Crystal & Space group & Case & Functional & Remark & Mean atomic volume [Å³/atom] & experiment \\
\hline
β-Si3N4 & P63/m & at 3 GPa & DFT-r2SCAN & - & 10.3 & Si3N4 (P63/m) at ambient pressure: volume = 10.40 Å³/atom (295 K, diffraction) \\
InGaBAlSb4 & Pm, no. 6 & - & BLYP & - & 30.6 & - \\
beta1-Cu3Al & - & +1% [001] uniaxial strain & PET-OMAD-S (machine-learned potential) & - & 12.0 & - \\
Co4Ni4AsP3 & I4mm, no. 107 & - & r²SCAN+rVV10 & - & 11.2 & - \\
LaAgOSe & P4/nmm, no. 129 & - & MACE-MPA-0 (machine-learned potential) & - & 20.1 & - \\
ScTiFe4 & F-43m, no. 216 & - & r²SCAN+rVV10 & doubtful & 13.8 & - \\
rock-salt tin monoselenide & Fm-3m, no. 225 & +2.4% [110] uniaxial strain & DFT-r2SCAN & - & 27.5 & unstrained SnSe (Fm-3m): volume = 27.27 Å³/atom (diffraction) \\
Fr2Li3I2Br3 & C2/m & - & SOGGA & - & 33.3 & - \\
Sr3Mg2As4 & C2/m, no. 12 & - & r²SCANh & - & 26.5 & - \\
Ga5P3As2 & C2, no. 5 & - & AM05 & - & 21.1 & - \\
TiFe2Pb & Fm-3m, no. 225 & - & DFT (LDA) & - & 13.4 & - \\
HgGa4P4Te & R3m, no. 160 & (0001) plane strained biaxially by -1.2% & DFT-PBEsol & - & 22.0 & - \\
TaWCr2 & Fm-3m, no. 225 & - & DFT (LDA) & - & 13.5 & - \\
BeHg2ZnTe4 & Pmm2, no. 25 & - & r²SCAN0 & - & 29.7 & - \\
ZrTe2S6 & C2/m, no. 12 & (001) plane strained biaxially by -1% & HSE06+D3(BJ) & - & 22.6 & - \\
CaBeSbH & P3m1 & - & DFT-r2SCAN & - & 17.3 & - \\
Zr3SSeTe4 & P3m1, no. 156 & (0001) plane strained biaxially by -1% & rVV10 & - & 28.7 & - \\
PtH2Br2 & Cmmm & - & HSE06+D3(BJ) & - & 17.3 & - \\
Ti3Si & Cmcm & - & PET-OMat-S (machine-learned potential) & - & 15.6 & - \\
NiSn & P6/mmm, no. 191 & - & r²SCAN+SOC & - & 17.0 & NiSn (P63/mmc): volume = 18.18 Å³/atom (diffraction) \\
In4AsPSb2 & I-4, no. 82 & - & Hartree-Fock & - & 31.9 & - \\
body-centered tetragonal indium & - & - & r²SCAN+SOC & - & 26.2 & volume = 26.02 Å³/atom (diffraction) \\
La3CuO6 & P2/m, no. 10 & - & AM05 & - & 14.7 & - \\
SnSi5C6 & Pmm2, no. 25 & - & DFT-r2SCAN & - & 11.2 & - \\
K3Lu3SeS5 & P31m, no. 157 & - & CAM-B3LYP & - & 26.1 & - \\
Hg2ZnSTe2 & Cm, no. 8 & - & Stillinger-Weber (force field) & - & 28.7 & - \\
MoB & I41/amd & - & DFT-PBEsol & - & 10.2 & volume = 10.23 Å³/atom (diffraction) \\
BeCd3Te4 & Pmm2, no. 25 & - & DFT-r2SCAN & - & 31.7 & - \\
CuScAl4O8 & R3m & - & r²SCAN+D3(BJ) & - & 9.7 & - \\
Hf3ZrTi2N6 & P-6m2, no. 187 & - & MACE-MPA-0 (machine-learned potential) & - & 11.1 & - \\
SrNb2Au2 & I4/mmm, no. 139 & - & r²SCAN+SOC & - & 22.0 & - \\
Sn2SSeTe2 & Pm, no. 6 & - & r²SCAN+D3(BJ) & - & 28.5 & - \\